Calculated properties

MgCuZn4O6 (P3m1, no. 156), -3% biaxial strain in the (0001) plane by GGA-PBE -> volume 11.9 Å³/atom
alpha-cobalt metal by GGA-PBE -> volume 10.8 Å³/atom [experimental value: volume = 11.08 Å³/atom (diffraction)]
SnPb$_2$Se$_3$ (Pmmm, no. 47), at 3 GPa by MACE-MPA-0 (machine-learned potential) -> volume 24.7 Å³/atom
SnBaCO (P3m1, no. 156) by GGA-PBEsol -> volume 20.3 Å³/atom
HfSi$_3$O$_8$ (P3, no. 143), at 1.5 GPa by MACE-MPA-0 (machine-learned potential) -> volume 17.6 Å³/atom
TiSiO$_4$ (titanium orthosilicate) (F$\bar{4}$3m, no. 216) by MACE-MPA-0 (machine-learned potential) -> volume 20.9 Å³/atom
NiIrV$_2$Si$_2$ (R3m, no. 160) by GGA-PBEsol -> volume 14.6 Å³/atom
LuCsS$_2$ (R$\bar{3}$m, no. 166) by PBE+D3 -> volume 27.6 Å³/atom
nitratine (NaNO3) (R-3c), at 4 GPa by DFT-LDA -> volume 10.3 Å³/atom [experimental value: NaNO3 (R-3c) at ambient pressure: volume = 12.50 Å³/atom (diffraction)]
B2 GdAg (Pm$\bar{3}$m, no. 221) by DFT-LDA -> volume 22.7 Å³/atom [experimental value: volume = 24.11 Å³/atom (diffraction)]
ordered GeS$_{0.5}$Se$_{1.5}$ (C2, no. 5), -1% (100) biaxial strain by GGA-PBE -> volume 28.3 Å³/atom
Os (P63/mmc) by revTPSS -> volume 13.9 Å³/atom [experimental value: volume = 13.98 Å³/atom (diffraction)]
Ni$_3$PtSi$_4$ (Pm, no. 6), +0.75% (001) biaxial strain by GGA-PBEsol -> volume 12.7 Å³/atom
Al$_2$ScInN$_4$ (P$\bar{4}$2m, no. 111) by DFT-LDA -> volume 12.2 Å³/atom
Zn$_2$CdMg$_3$Se$_6$ (P3m1, no. 156) by GGA-PBEsol -> volume 25.7 Å³/atom
CoPd (Pm-3m) by MACE-MPA-0 (machine-learned potential) -> volume 13.7 Å³/atom
TiHfSr$_2$O$_6$ (Fm$\bar{3}$m, no. 225), under uniaxial strain of -2.4% in the [001] direction by SevenNet-0+D3(BJ) (machine-learned potential) -> volume 12.8 Å³/atom
Li$_2$SnF$_6$ (lithium hexafluorostannate) (P$\bar{3}$1m, no. 162), under uniaxial strain of +0.5% in the [11$\bar{2}$0] direction by GGA-PBE -> volume 11.4 Å³/atom
Cu$_5$Na$_3$O$_4$ (Cm, no. 8), -0.8% (001) biaxial strain by GGA-PBEsol -> volume 13.6 Å³/atom
BaSrZr2O6 (Amm2), +1.2% uniaxial strain along [001] by GGA-PBEsol -> volume 14.5 Å³/atom
Al$_2$CoFeAs$_2$ (R$\bar{3}$m, no. 166), -2% (11$\bar{2}$0) biaxial strain by GGA-PBE -> volume 14.7 Å³/atom
alpha-moly disilicide (I4/mmm, no. 139), under uniaxial strain of -1.2% in the [001] direction by PET-MAD-S 1.6 (machine-learned potential) -> volume 13.2 Å³/atom [experimental value: unstrained MoSi2 (I4/mmm): volume = 13.42 Å³/atom (diffraction)]
Mo$_2$S$_3$ (molybdenum(III) sulfide) (P2$_1$/m, no. 11), +1.2% (100) biaxial strain by GGA-PBE -> volume 17.0 Å³/atom [experimental value: unstrained Mo2S3 (P21/m): volume = 16.48 Å³/atom (diffraction)]
Bi$_4$Ti$_3$O$_{12}$ (BIT) (C2/m, no. 12) by GGA-PBE -> volume 13.4 Å³/atom [experimental value: Bi4Ti3O12 (Fmmm): volume = 12.97 Å³/atom (diffraction)]